compound & symmetry & case & observed & functional & remark & result \\
\hline
HfMn3Fe3Si5Ge & P1 & - & - & PBEsol & not the ground state & formation enthalpy -0.5 eV atom⁻¹ \\
TiCrSe2 & P-3m1 & (10-10) surface, 12.7 Å film & - & PBE & - & average nearest-neighbor distance 2.563 Å; slab thickness d between the centres of the outermost atoms 11.74 Å; shortest nearest-neighbor distance 2.475 Å \\
ordered Ga$_{0.25}$Al$_{0.75}$As$_{0.5}$Sb$_{0.25}$P$_{0.25}$ & #6 & - & - & PBEsol & - & average volume per atom 24 Å³/atom \\
ordered W$_{0.5}$Mo$_{0.5}$SeTe & #6 & - & - & PBE & - & D(E) averaged from about 0.4 eV below to about 0.4 eV above E$_{F}$ 0.303 states/eV per atom \\
AsTaO$_{4}$ & #52 & - & - & PBE & doubtful & hole effective mass m$_{h}$* harmonically averaged over directions 5.918 m_0 \\
TaNiSi(110) surface & #216 & 6.0 Å slab & - & PBE & - & D(E) averaged from about 0.2 eV below to about 0.2 eV above E$_{F}$ 0.641 states/eV per atom \\
CsCNS & #62 & - & a = 7.978, b = 6.332, c = 8.332 Å (diffraction, on the paper's own axes), density 2.98 g/cm³ (orthorhombic) & r²SCAN & - & length of lattice vector a 8.040 Å; b-axis lattice constant 6.301 Å; cell length c 8.412 Å; theoretical density 2.977 g/cm3; average nearest-neighbor distance 1.793 Å; shortest nearest-neighbor distance 1.185 Å \\
SiGe7 & Cm & neutral Ge vacancy (site 5 of 7), 32-atom cell & - & LDA & - & D(E) averaged from about 0.4 eV below to about 0.4 eV above E$_{F}$ 0.154 states/eV per atom \\
TiPtSe2Te2 & - & sheet & - & r²SCAN & - & length of lattice vector a 3.754 Å; b-axis lattice constant 6.291 Å; average nearest-neighbor distance 2.548 Å; separation of the outermost nuclei along the surface normal 3.314 Å; mean bond length at the Ti site for 8-fold coordination 2.791 Å \\
W$_{6}$PS$_{5}$Se$_{6}$ & - & free-standing 2D crystal, middle pair & - & PBE & - & pair interaction energy (negative = attractive) -0.040 eV \\
LaYAl$_{2}$O$_{6}$ & #155 & neutral Y antisite on the La site, relative to the pure elements, supercell of 40 atoms & - & PBE & doubtful: it includes the strain energy of another functional's geometry & formation energy E$_{f}$ -0.1 eV \\
sanmartinite (zinc tungstate) & - & (001) surface, 5.0 Å slab & - & HSE06@PBE & - & calculated band gap 5.7 eV \\